Relaxed structures from a DFT study of ZnSe (F-43m) with P on 3.12% of the Se sites (6.9×10²⁰ cm⁻³); periodic array of neutral dopants, at the undoped r2SCAN lattice

They can include metastable forms, forms that only their symmetry keeps from distorting, and reference structures, such as a clean host or a free molecule. Many lattices were held, and may come from another functional.

A doped cell (1 P, 31 Se and 32 Zn atoms), relaxed in r2SCAN on the undoped crystal's lattice:
64
Lattice="11.333 0 0 0 11.333 0 0 0 11.333" pbc="T T T"
Zn 5.671 0.002 0.004
Zn 11.332 0.001 0.013
Zn 2.829 2.831 0.004
Zn 8.501 2.832 0.013
Zn 5.668 5.665 0.001
Zn 11.331 5.662 0.004
Zn 2.832 8.501 0.001
Zn 8.502 8.504 0.004
Se 1.41 1.427 1.423
Se 7.089 1.406 1.423
Se 4.251 4.25 1.417
Se 9.927 4.244 1.423
Se 1.417 7.084 1.417
Se 7.083 7.082 1.417
Se 4.249 9.916 1.417
Se 9.906 9.923 1.423
Zn 2.82 0.001 2.835
Zn 5.679 2.832 2.835
Zn 2.829 5.662 2.835
Zn 8.501 5.654 2.835
Zn 5.671 8.504 2.835
Zn 11.332 8.513 2.835
Zn 8.585 0.086 2.919
Zn 11.247 2.748 2.919
Se 4.25 1.417 4.25
P 9.916 1.417 4.25
Se 1.41 4.244 4.239
Se 4.25 7.083 4.25
Se 9.916 7.083 4.25
Se 7.089 9.923 4.239
Se 7.089 4.244 4.261
Se 1.41 9.923 4.261
Zn 11.247 0.086 5.581
Zn 8.585 2.748 5.581
Zn 5.679 0.001 5.665
Zn 2.82 2.832 5.665
Zn 5.671 5.662 5.664
Zn 11.332 5.654 5.665
Zn 2.829 8.504 5.664
Zn 8.501 8.513 5.665
Se 1.41 1.406 7.077
Se 7.089 1.427 7.077
Se 4.249 4.25 7.083
Se 9.906 4.244 7.077
Se 1.417 7.082 7.083
Se 7.083 7.084 7.083
Se 4.251 9.916 7.083
Se 9.927 9.923 7.077
Zn 2.829 0.002 8.495
Zn 8.501 0.001 8.487
Zn 5.671 2.831 8.495
Zn 11.332 2.832 8.487
Zn 2.832 5.665 8.499
Zn 8.502 5.662 8.495
Zn 5.668 8.501 8.499
Zn 11.331 8.504 8.495
Se 4.25 1.417 9.916
Se 9.916 1.417 9.916
Se 1.417 4.25 9.915
Se 7.083 4.25 9.917
Se 4.25 7.083 9.916
Se 9.916 7.083 9.916
Se 1.417 9.916 9.917
Se 7.083 9.916 9.915
